PBEsol gives tetragonal ordered Hf0.5Zr0.5Al3 (space group I4mm) a bulk modulus of 110 GPa.
PBE+D3(BJ) gives InGaSe2 (space group R3m) a lattice constant a of 3.897 Å and a lattice constant c of 24.32 Å.
PBEsol gives a neutral Pt vacancy defect in orthorhombic PtSi (32-atom cell, Si-rich) (remark: doubtful: it includes the strain energy of another functional's geometry) a formation energy of 0.59 eV.
GLLB-SC predicts that a 2D slab of rhombohedral ScCl3 (space group R-3) (1 layer) (remark: doubtful) has a hole mass (harmonic mean over directions) of 0.972 m_e.
PBE+D3(BJ) predicts that the (100) surface plane of tetragonal MgPbO2 (space group P4/nmm) (6.0 Å film) (remark: doubtful: it includes the strain energy of another functional's geometry) has a surface energy of 0.96 J/m2.
r2SCAN gives a P dopant on a Ge site (site 9 of 12) in rhombohedral Ge3C (space group R3m) (8.33% P) a density of states within about 0.4 eV of the Fermi level of 0.129 states/eV per atom.
SevenNet-0 (machine-learned potential) gives a Se dopant on a N site (next to 2 Hf, 2 Ti and 2 Zr) in tetragonal ordered Hf0.5Zr0.25Ti0.25N (space group I4/mmm) (1 in 16) a substitution energy of 4.00 eV.
rev-vdW-DF2 gives a 2D slab of rhombohedral GeSb2Se2Te2 (space group R3m) (2 layers) a mean distance to the nearest neighbour of 2.877 Å, a height between the outermost atoms of 24.43 Å and a mean spacing of the layers of 13.50 Å.
PBE+D3(BJ) predicts that monoclinic Bi3SbSe3Te3 (space group Cm) has a volume of 30.5 Å³/atom.
r2SCAN gives VW2Si3Ge3 (space group Cm) a density of states within about 0.4 eV of the Fermi level of 0.283 states/eV per atom and an energy of mixing from VW2Si6 and VW2Ge6 in the C2/m structure of 30.51 meV/atom.
r2SCAN predicts that a neutral Se vacancy defect (site 1 of 3) in monoclinic ordered SnSe1.25S0.75 (space group Cm) (24-atom cell) has a mean outward shift of the defect site's first shell of neighbours of 0.051 Å and a largest shift of a host atom of 0.559 Å.
PBEsol predicts that the (110) surface of Ni3Al4 (space group C2/m) (7.2 Å film) has a work function of 4.16 eV.
PBEsol gives Li substituting for Mg in MgScB4 (space group Pmmm) (1 in 4) a substitution energy of 0.38 eV.
PBEsol+D3 predicts that a 2D slab of hexagonal BiTeI (space group P63mc) (4 layers) (remark: doubtful) has an electron affinity of 3.84 eV.
Experiment gives MoS2 (2H monolayer, P63/mmc) an ionisation energy of 6.02 eV (monolayer, UPS). LDA predicts that a 2D slab of 3R-MoS2 (space group R3m) (1 layer) has an ionization energy of 6.16 eV.
MACE-MPA-0+D3(BJ) (machine-learned potential) gives monoclinic HfSn4S10 (space group C2/m) a bulk modulus of 43 GPa.
Measurements on PbSe (Fm-3m) find an electron affinity of 4.2 eV. rev-vdW-DF2 gives a sheet of PbSe (space group Cmcm) (3 layers) an electron affinity of 3.66 eV.
LDA gives rhombohedral GeSb2SeTe3 (space group R3m) (remark: without LO-TO splitting) a highest zone-center phonon frequency of 188 cm-1.
PBEsol gives a (10-10)-oriented film of CaLi2 (about 11 Å thick, with Ba for the outermost Ca) a work function of 2.29 eV.
PBEsol gives a (110)-oriented film of HgTe (about 12 Å thick) a calculated smallest direct gap of 0.380 eV.
PBE predicts that a neutral Zr vacancy defect in tetragonal ZrN (space group I4/mmm) (under +3% of biaxial strain in the (001) plane, 32-atom cell, Zr-rich) has a formation energy of 3.18 eV.
PBE predicts that HfNbC2 (space group P-6m2) has a calculated band gap of 0.00 eV.
PBE gives a neutral S-on-Se antisite (site 3 of 3) in monoclinic ordered CdS0.5Se0.375Te0.125 (space group Pm) (32-atom cell) a mean outward shift of the defect site's first shell of neighbours of -0.078 Å and a largest shift of a host atom of 0.080 Å.
PBE+D3(BJ) predicts that a neutral Hf vacancy defect in trigonal HfTe2 (space group P-3m1) (27-atom cell) has a density of states within about 0.4 eV of the Fermi level of 0.389 states/eV per atom.
When MgSe (zinc blende, F-43m) is measured, the band gap is 4.05 eV (300 K). LDA gives wurtzite MgSe (space group P63mc) a calculated widest gap near the Fermi level of 2.309 eV and a calculated gap between filled and empty levels of 2.309 eV.
MACE-MPA-0 (machine-learned potential) gives Si3CO8 (space group C2) a bulk modulus of 33 GPa.
PBEsol gives a neutral Co vacancy defect in rhombohedral Fe2Co (space group R32) (24-atom cell) (remark: doubtful) a density of states within about 0.4 eV of the Fermi level of 1.451 states/eV per atom, a spin polarisation near the Fermi level of 4.83 %, a net spin moment of the cell of 4.658 μB and a largest spin moment on one atom of 1.349 μB.
PBEsol gives a (11-20)-oriented film of CaAl2Si2 (about 8 Å thick, with Mg for the outermost Ca) an ionization energy of 4.17 eV.
PBE+D3(BJ) gives a P dopant on a Se site (next to 3 Mo) in rhombohedral TaMoS2Se2 (space group R3m) (1 in 8) a density of states within about 0.4 eV of the Fermi level of 0.454 states/eV per atom.
SCAN gives ZnVF5 (space group C2/c) a largest spin moment on one atom of 1.831 μB.
LDA predicts that trigonal ordered Ga0.5Al0.5N (space group P3m1) has a formation energy of -1.27 eV/atom.
PBE predicts that the (001) surface plane of clinopyroxene MgGeO3 (5.1 Å film) has a surface energy of 1.04 J/m2.